{"compound": "LuSc3In4", "space_group": "I4/mmm", "method": "r2SCAN", "mass per unit volume [g/cm3]": 6.980, "⟨dNN⟩ [Å]": 3.149, "length of lattice vector a [Å]": 6.543, "cell length c [Å]": 8.549, "mean separation ⟨d⟩ between scandium and its 12 closest neighbors [Å]": 3.190, "mean separation ⟨d⟩ between lutetium and its 12 closest neighbors [Å]": 3.190}
{"compound": "SrGa2O4", "space_group": "P21", "method": "PBEsol", "remark": "without LO-TO splitting", "top zone-centre optical mode [cm-1]": 763}
{"compound": "XA-type Fe2CoSi", "system": "+0.75% biaxial strain parallel to (001)", "experimental value": "unstrained Fe2CoSi (inverse Heusler Xa (Hg2CuTi type), F-43m): saturation moment per atom = 1.248 μB", "method": "SCAN", "net magnetization [μ_B/atom]": 1.26}
{"compound": "H3S2", "space_group": "P1", "system": "at 1.5 GPa", "method": "r2SCAN50", "theoretical bandgap energy [eV]": 7.68}
{"compound": "Ge2S3", "space_group": "R-3", "method": "r2SCAN+rVV10", "formation energy [eV atom⁻¹]": -0.23}
{"compound": "NbIrLi", "space_group": "P-62m", "system": "using the NbIrZn cell parameters", "method": "SG4", "remark": "doubtful", "average DOS within approximately ±0.2 eV of the Fermi level [states/eV per atom]": 0.814}
{"compound": "Ra3Sr3Te2O4", "space_group": "P-1", "method": "PBEsol", "Voigt–Reuss–Hill shear modulus [GPa]": 11.90, "Young's modulus (Voigt–Reuss–Hill average) [GPa]": 31.49, "Hill-averaged Poisson ratio": 0.323, "isotropic aggregate VP [km s⁻¹]": 2.788, "vt (polycrystal) [km s⁻¹]": 1.426}
{"compound": "beta-CsSiH3", "method": "PBEsol", "vt (polycrystal) [km s⁻¹]": 1.415, "θD from elastic constants [K]": 174.0}
{"compound": "RbKPdC2", "space_group": "P3m1", "method": "vdW-DF-cx", "mean atomic volume [A^3/atom]": 25.0}
{"compound": "La2MnFeO6", "space_group": "R-3", "method": "LDA", "remark": "doubtful: it includes the strain energy of another functional's geometry", "formation energy [eV atom⁻¹]": -2.85}
{"compound": "SrAl2P2", "space_group": "R-3m", "method": "HSE06", "lowest zone-center optical phonon frequency (negative if imaginary) [cm-1]": 120.9}
{"compound": "SrSnZnSb2", "space_group": "Cmc21", "method": "PET-MAD-S 1.6 (machine-learned potential)", "lowest zone-center optical phonon frequency (negative if imaginary) [cm-1]": 42.61}
{"compound": "ReMoS4", "space_group": "Amm2", "method": "r2SCAN+rVV10", "remark": "doubtful: it includes the strain energy of another functional's geometry", "formation energy [eV atom⁻¹]": -0.73}
{"compound": "Y2AsTe", "space_group": "R-3m", "system": "using the Y2PTe cell parameters", "method": "r2SCAN", "⟨dNN⟩ [Å]": 2.901, "avg. NN distance at the As site (6 neighbors) [Å]": 2.835}
{"compound": "RbK2H2F", "space_group": "I4/mmm", "system": "+0.75% biaxial strain parallel to (001)", "method": "r2SCAN", "mean atomic volume [A^3/atom]": 22.7}
{"compound": "LaRhZnGe2", "space_group": "I-4m2", "method": "PBEsol", "mean atomic volume [A^3/atom]": 18.4}